Task: estimate the DFT (LDA) result for orthorhombic Ti2NbVO8 in No. 47.
Answer: total magnetic moment per atom 0.1 μB per atom

Q: What does MEAM (force field) give for tetragonal Ni2Cu in No. 139 (+2% biaxial strain in the (001) plane, other dimensions held)?
A: The ΔE vs. the undeformed cell is 9.777 meV atom⁻¹ and the ⟨σ∥⟩ (tension positive) is 6.650 GPa.

Task: estimate the DFT-PBE result for tetragonal Li2PbSrH6 in No. 123.
Answer: volume per atom 11 Å3/atom

Task: estimate the DFT-PBE result for cubic HfN in No. 225 (on the lattice of NbN).
Answer: density of states within about 0.2 eV of the Fermi energy 0.284 states/eV per atom

Q: What does SevenNet-l3i5 (machine-learned potential) give for rhombohedral Zn2ZrTiO6 in No. 146?
A: The frequency of the lowest Γ-point optical mode (negative values denote imaginary frequencies) is 104.8 cm⁻¹.

As measured, unstrained CuI (γ, zincblende, F-43m) has a band gap of 3.12 eV (direct).
Q: What does DFT-PBE give for γ-CuI in F-43m (+2% biaxial strain in the (111) plane)?
A: The theoretical bandgap energy is 1.0 eV.

In experiments on PbTe (Fm-3m), the volume is 33.60 Å³/atom (diffraction).
Q: What does GFN1-xTB (tight binding) give for B1 PbTe?
A: The volume per atom is 30 Å3/atom.

Task: estimate the SevenNet-0 (machine-learned potential) result for TiZr2O6 in Immm.
Answer: volume per atom 11 Å3/atom

Q: What does DFT-PBEsol give for cubic K2ReBr6 in No. 225 (on the lattice of K2ReCl6)?
A: The maximum site-projected spin moment is 1.835 μB.

Q: What does DFT-PBE give for Li2O in Fm-3m (+2.4% biaxial strain in the (001) plane)?
A: The ΔE vs. the undeformed cell is 5.493 meV atom⁻¹ and the ⟨σ∥⟩ (tension positive) is 4.848 GPa.

Task: estimate the PET-MAD-S 1.6 (machine-learned potential) result for tetragonal CSi3 in No. 115.
Answer: bulk elastic modulus 126 GPa

Task: estimate the DFT-PBEsol result for monoclinic AlBNSb in No. 8 (-0.75% uniaxial strain along [010]).
Answer: volume per atom 16 Å3/atom

Task: estimate the PBE+U result for orthorhombic SrYNiO4 in No. 62.
Answer: volume per atom 13 Å3/atom

Task: estimate the DFT-PBEsol result for triclinic Na2SnSe3 in No. 2 (remark: doubtful).
Answer: harmonic average of the effective mass of holes over crystal directions 2.442 m₀

Q: What does WC give for a nanosheet of HfZrSn2S8?
A: The EA is 5.4 eV.

Task: estimate the MACE-MPA-0 (machine-learned potential) result for Zr4AlN3 in P63/mmc.
Answer: frequency of the lowest Γ-point optical mode (negative values denote imaginary frequencies) 46.09 cm⁻¹